First-principles data

Crystal & Space group & expt. & Method & Result \\
\hline
Nb$_{3}$InO$_{6}$ & P1 & - & r2SCAN & ρ$_{calc}$ 5.89 g/cm3; decomposition energy ΔE$_{d}$ (compound minus competing phases) 121 meV atom⁻¹; E$_{coh}$ 6.27 eV per atom \\
IrNi$_{2}$Cr & I4/mmm & - & r2SCAN & net spin moment 0.0 μB/atom \\
Mn$_{3}$LiO$_{4}$ & Cmmm & - & r²SCAN+U & net spin moment 0.0 μB/atom \\
Pt$_{2}$Ta & I4/mmm & Pt2Ta (Cmcm): volume = 15.90 Å³/atom (diffraction) & r2SCAN & volume 16 Å^3/atom \\